Sr2BiTaO6 (space group R-3, no. 148); vdW-DF-cx; volume 14.9 Å³ per atom
Zr4CrN5 (space group I4/m, no. 87); LDA; density of states within about 0.2 eV of the Fermi level 0.435 states/eV per atom; spin polarisation near the Fermi level 23.72 %; largest spin moment on one atom 2.665 μB
Sb4PO4I (space group C2/m); r2SCAN+rVV10 (remark: doubtful: it includes the strain energy of another functional's geometry); formation energy -0.88 eV per atom
Ga4PbSi (space group R3m, no. 160); PBEsol; density of states within about 0.2 eV of the Fermi level 0.425 states/eV per atom
MgZn2O3 (space group P-3m1, no. 164), biaxially strained by +4.5% in the (0001) plane; PBEsol; lowest optical phonon at the zone centre (negative if imaginary) 106.9 cm⁻¹; mean electronic relative permittivity 4.737
Li4AgI5 (space group R-3m, no. 166); PBE; density 4.603 g/cm³; mean distance to the nearest neighbour 3.023 Å; lattice constant a 4.287 Å; lattice constant c 52.36 Å; mean distance from the I site to its 6 nearest neighbours 3.029 Å
Co2Pd3Sb2 (space group Ibam, no. 72); PBE; magnetic moment 0.00 μB per atom
ordered WSe1.5Te0.5 (space group P-6m2, no. 187), ordered P3m1 structure with 9% unlike-atom pairs; PBE+D3(BJ); formation energy -0.41 eV per atom
Mo2N (space group R-3m, no. 166), +2.25% [0001]/[1-100] shear strain; RPBE; density of states within about 0.2 eV of the Fermi level 0.564 states/eV per atom; mean Fermi velocity 4.106 10⁵ m/s
H2NiO2 (space group P-3m1, no. 164), initial structure: C2/m; rev-vdW-DF2; bulk modulus 65 GPa; vs measured: bulk modulus 88 GPa
γ′-Fe4C; PBE; formation energy 0.08 eV per atom
Ba3ZrTi2O9 (space group Cmmm, no. 65), uniaxially strained by -0.8% along [100]; rigid-ion Morse (force field); energy relative to the unstrained cell 0.708 meV/atom; uniaxial stress, positive in tension -2.113 GPa
Sc2InN3 (space group P-3m1, no. 164), biaxially strained by +2% in the (10-10) plane, cell otherwise fixed; r2SCAN+D3(BJ); computed band gap 1.11 eV
PbTi2SnO6 (space group P4/mmm); r2SCAN (remark: doubtful: it includes the strain energy of another functional's geometry); formation energy -2.48 eV per atom
ordered Cs0.75Rb1.25O (space group Cm, no. 8), ordered Cm structure with 58% unlike-atom pairs; RPBE; volume 39.5 Å³ per atom
CsAuCuCl3 (space group Ama2, no. 40); PBE; lattice constant a 5.933 Å; lattice constant b 14.03 Å; lattice constant c 9.223 Å; density 4.326 g/cm³; mean distance to the nearest neighbour 2.548 Å
Ge2SnN4 (space group Cc, no. 9); PBEsol (remark: doubtful); static dielectric constant 16.0
MnFePtNi5 (space group Amm2, no. 38); PBE; density of states within about 0.4 eV of the Fermi level 0.722 states/eV per atom; spin polarisation near the Fermi level -24.99 %; largest spin moment on one atom 3.630 μB
WMo2Si6 (space group C222, no. 21), biaxially strained by +3% in the (010) plane; rSCAN; volume 14.0 Å³ per atom
ordered AlP0.2As0.8 (space group I-4, no. 82), biaxially strained by -4.5% in the (001) plane; PBEsol; lattice constant a 8.512 Å; lattice constant c 5.884 Å; density 3.627 g/cm³; mean distance to the nearest neighbour 2.382 Å; shortest distance from As to its first shell of neighbours 2.419 Å; longest distance from As to its first shell of neighbours 2.425 Å
PtPdAu2 (space group P2/m, no. 10); PET-MAD-S 1.6 (machine-learned potential); volume 16.3 Å³ per atom
Ge4SSe3 (space group Pm), -2% biaxial strain in the (001) plane; rev-vdW-DF2; longest distance from Ge to its first shell of neighbours 2.611 Å; strain normal to the (001) plane 0.626 %
cubic CsMnF3; PBE (remark: not the ground state); formation energy -2.55 eV per atom
rock-salt CsCl (space group Fm-3m), at 4 GPa; r2SCAN; volume 36.0 Å³ per atom; vs measured: CsCl (Fm-3m) at ambient pressure: volume 43.24 Å³/atom (diffraction)